HfCuCd2 in I4/mmm, #139 was studied in r²SCAN, where its bulk modulus equals 104 GPa.
ScSn2 in I41/amd was studied in r²SCAN, where its magnetization M equals 0.00 μ_B/atom.
Within r²SCAN, RhZn4 in I4/m, #87 is found to have a line resistivity at 8 nm linewidth and 300 K (square cross-section, r2SCAN with any spin-orbit coupling correction) of 26.8 μΩ·cm, a τ_Drude (300 K, r2SCAN, SOC-corrected where applicable) of 8.5 fs, a phonon-limited electrical resistivity at 77 K from the Ziman formula of 3.15 μΩ·cm, an ωp (r2SCAN + SOC correction, if any) of 5.97 eV, a (1/ρ)(dρ/dT) of the phonon-limited resistivity at 300 K in r2SCAN with any SOC correction of 0.348 % per K and a resistivity along the most resistive direction divided by that along the least resistive (r²SCAN, any spin-orbit correction included) of 1.01.
Experiment gives MgTi2O5 (Cmcm) a linear thermal expansion coefficient of 15.64 10⁻⁶/K (pseudobrookite, along c, 298 to 873 K, in situ neutron powder diffraction). MgTi2O5 in Cmcm, #63 was studied in a learned potential, quasi-harmonic to first order, on a structure that the potential relaxed and DFT didn't, where its linear thermal expansion coefficient αc at 300 K calculated with a machine learning interatomic potential equals 10.1 ×10⁻⁶ K⁻¹.
The (0001) surface plane of V2AlB6 in P6/mmm, #191 was studied in r²SCAN, where its E_surf equals 2.57 J m⁻².
PbSi3Te4 in R3m was studied in r2SCAN+rVV10, where its ρ_calc equals 5.75 g cm⁻³, its energy above the lowest-energy combination of other phases equals 318 meV/atom and its cohesion energy equals 3.31 eV per atom.
InSb3Se6 in P21/m was studied in r2SCAN+rVV10, where its DOS effective mass of electrons mde equals 0.44 m_e, its hole density-of-states effective mass equals 0.69 m_e, its closest approach in energy of the next band to the lowest conduction band in the vicinity of the CBM equals 0.14 eV, its lightest principal electron mass equals 0.16 m_e, its maximum directional electron effective mass equals 3.80 m_e and its energy of the lowest opposite-spin conduction state above the conduction band minimum equals 0.00 eV.
Within r²SCAN, La4Bi3Se in P2/c, #13 is found to have an optical transmission window width above the lowest-energy plasmon of 0.29 eV, a bandwidth of hyperbolic dispersion of 0.00 eV, a CIE 1976 a,b chroma of 2, a CIE L* of 66, a CIELAB red–green component of 0.00 and a b* (yellowness/blueness) of -2.
Within strained cells' levels (r2SCAN, without spin-orbit coupling), ordered Hg0.25Cd0.75S in Pmn21, #31 is found to have a hole deformation potential Ξh of 1.9 eV.
In the lab, Ga0.5Al0.5N (alloy, P63mc) shows an electronic permittivity of 4.4 (film, in the basal plane, infrared ellipsometry). ordered Ga0.5Al0.5N in P3m1, #156 was studied in r2SCAN+rVV10 with independent particles and HSE06's gap, where its νd equals 35.1, its polarization-dependent absorption edge shift equals 0.12 eV, its high-frequency dielectric constant ε∞ in the independent-particle approximation equals 4.43, its maximum theoretical power conversion efficiency (PCE) of a solar absorber layer 500 nm thick equals 0.0 % and its optical absorption coefficient α at 589 nm equals 0.00 per μm.
MgAl in P4/mmm was studied in r2SCAN+rVV10, where its ΔEf equals 0.01 eV per atom.
Ba2Zn2Sb3 in C2/m was studied in r2SCAN+rVV10, where its volume equals 31.3 Å3/atom.